GGA-PBEsol gives S substituting for Br in RbZn2BO3Br2 (space group R32) (1 in 8) (remark: doubtful: the run may have ended in a false, metastable or unconverged electronic or spin state) a theoretical largest gap near E_F of 3.134 eV and a theoretical energy gap between occupied and unoccupied states of 0.000 eV. When undoped RbZn2BO3Br2 (R32) is measured, the optical gap is 5.79 eV (UV absorption edge).
GGA-PBEsol gives a (001)-oriented SrHN surface (space group Cmcm) (d_slab = 16.3 Å) a specific surface energy of 0.33 J/m^2.
MACE-MPA-0 (machine-learned potential) predicts that the titanium tungsten carbide Ti2W2C3 (space group C2/m) has a G_H of 134.9 GPa, a VRH Young's modulus of 344.0 GPa, a Voigt-Reuss-Hill Poisson ratio ν_VRH of 0.275, a longitudinal sound velocity v_l (polycrystalline) of 6.471 km/s, a transverse sound velocity v_t of the polycrystalline aggregate of 3.605 km/s and a Debye characteristic temperature from elastic data of 530.8 K.
HISS gives a (10-10)-oriented surface of hexagonal cesium trichlorovanadate(II) (space group P63/mmc) (d_slab = 12.4 Å) (remark: not the ground state; doubtful: it includes the strain energy of another functional's geometry) a specific surface energy of 0.10 J/m^2.
PET-OMAD-S (machine-learned potential) gives Zr3RuLi2 intermetallic (space group P4/mmm) a bulk modulus B_0 of 79 GPa.
GGA-PBEsol gives platinum substituting for cobalt (Pt_Co) (next to 7 Si) in ruthenium cobalt silicide Ru3Co5Si8 (space group R3) (1 in every 10 substituted) (remark: doubtful) a net μ_spin per cell of 1.774 Bohr magnetons.
PET-OMat-S (machine-learned potential) gives SrCd6Ag4 intermetallic (space group P-6m2) a bulk modulus B_0 of 52 GPa.
MACE-MPA-0 (machine-learned potential) gives neutral antisite aluminum on the phosphorus sublattice (Al_P) (next to 4 In) in AlIn3N2P2 (space group P3m1) (relative to the pure elements, supercell of 32 atoms) an E_f of 1.97 eV.